DFT results

rhombohedral Bi4S3 (space group R-3m, rhombohedral), in the Sb4S3 lattice by DFT-LDA => theoretical band-gap energy 0.00 eV
orthorhombic silver gallium telluride (AgGaTe2) (space group Amm2, orthorhombic), -0.8% uniaxial deformation along [010] by r²SCAN => density of electronic states g(E) within roughly 0.4 eV on either side of the Fermi level 0.239 states/eV per atom, E_strain 0.178 meV/atom, uniaxial normal stress (compression negative) -0.258 GPa
TiCo2Ga (space group Fm-3m) by r²SCAN => unit-cell parameter a 5.795 angstrom, volumetric mass density 8.038 g cm⁻³, mean nearest-neighbor separation 2.509 angstrom; vs experiment: a = 5.85 Å
trigonal CsScMnI6 (space group P312, trigonal) by r²SCAN => maximum site-projected spin moment 4.483 μB
orthorhombic Mg2SbPO6 (space group Cmcm, orthorhombic) by r²SCAN => heat of formation -2.57 eV/atom
orthorhombic La6GeSb2 (space group Amm2, orthorhombic) by r²SCAN+D3(BJ) => heat of formation -0.95 eV/atom
tetragonal LaNiBi2 (space group P4/nmm, tetragonal) by rMS-RPBEl => mean atomic volume 26.0 Å^3/atom
tetragonal URhP2 (space group P4/nmm, tetragonal) by GGA-PBEsol => volumetric mass density 10.44 g cm⁻³, mean nearest-neighbor separation 2.593 angstrom, unit-cell parameter a 3.790 angstrom, unit-cell parameter c 8.925 angstrom, mean Rh-site bond distance (CN = 4) 2.450 angstrom
tetragonal TaVPt2 (space group P4/mmm, tetragonal) by GGA-PBEsol => volumetric mass density 17.43 g cm⁻³, mean nearest-neighbor separation 2.715 angstrom, unit-cell parameter a 2.732 angstrom, unit-cell parameter c 23.83 angstrom, mean Ta-site bond distance (CN = 12) 2.801 angstrom
hexagonal ZrTiCrC (space group P-6m2, hexagonal) by GGA-PBEsol => heat of formation -0.11 eV/atom
cubic ScNi2Cd (space group Fm-3m, cubic) by r²SCAN => mean atomic volume 15.0 Å^3/atom
rhombohedral Ga7N2As3Sb2 (space group R3m, rhombohedral), pressurized to 1 GPa by r²SCAN => unit-cell parameter a 3.860 angstrom, unit-cell parameter c 67.43 angstrom, volumetric mass density 5.635 g cm⁻³, mean nearest-neighbor separation 2.270 angstrom, min. N–1NN distance 1.929 angstrom, longest center-to-vertex distance in the N coordination polyhedron 1.943 angstrom
orthorhombic Ti2As (space group Pnma, orthorhombic) by DFT-LDA => density of electronic states g(E) within roughly 0.4 eV on either side of the Fermi level 0.865 states/eV per atom
orthorhombic Ga2Sn4BiAs (space group Aem2, orthorhombic), (001) plane strained biaxially by +3.6%, remaining dimensions unchanged by HSE => density of electronic states g(E) within roughly 0.4 eV on either side of the Fermi level 0.104 states/eV per atom, E_strain 23.70 meV/atom, average in-plane stress (tensile positive) 3.060 GPa
orthorhombic NiNO2F6 (space group Cmmm, orthorhombic), in the PtNO2F6 lattice by r²SCAN+D3(BJ) => theoretical band-gap energy 0.00 eV
Sr3Cr2O8 (space group R-3m), +1.5% uniaxial strain along [0001] by GGA-PBEsol => density of electronic states g(E) within roughly 0.4 eV on either side of the Fermi level 0.381 states/eV per atom, spin polarization near the Fermi level 97.77 %, E_strain 1.390 meV/atom, uniaxial normal stress (compression negative) 2.247 GPa
triclinic Sr2Te3 (space group P-1, triclinic) by HISS => bulk elastic modulus 32 GPa
TiTa2NbS8 (space group P2/m) by r²SCAN+D3(BJ) => density of electronic states g(E) within roughly 0.4 eV on either side of the Fermi level 0.471 states/eV per atom, Hill shear modulus 34.00 GPa, E_Hill 82.44 GPa, VRH Poisson's ratio 0.212
HgZn3Se2Te2 (space group R3m) by AK13 => m_e* 0.15 m_e
cesium sodium scandium chloride double perovskite, biaxially strained by +1% in the (001) plane by mBEEF => mean atomic volume 30.3 Å^3/atom
LiY2Cu2 (space group P4/mbm) by mBEEF (remark: doubtful) => density of electronic states g(E) within roughly 0.2 eV on either side of the Fermi level 0.843 states/eV per atom
orthorhombic carbon diselenide (CSe2) (space group Pnma, orthorhombic) by rVV10 (remark: without LO-TO splitting) => highest optical phonon frequency at Γ 1243 1/cm
rhombohedral Pb4Zn3Se7 (space group R3m, rhombohedral), pressurized to 4 GPa by SOGGA11 => density of electronic states g(E) within roughly 0.4 eV on either side of the Fermi level 0.119 states/eV per atom
Pb3Se2Te (space group P2/m) by r²SCAN => heat of formation -0.60 eV/atom